Simulation summary

## LaLuO₃ [No. 187]
PBE0 results
calculated E_gap: 3.94 eV
expt.: LaLuO3 (Pnma): optical gap = 5.6 eV (at an unstated temperature, on a single crystal)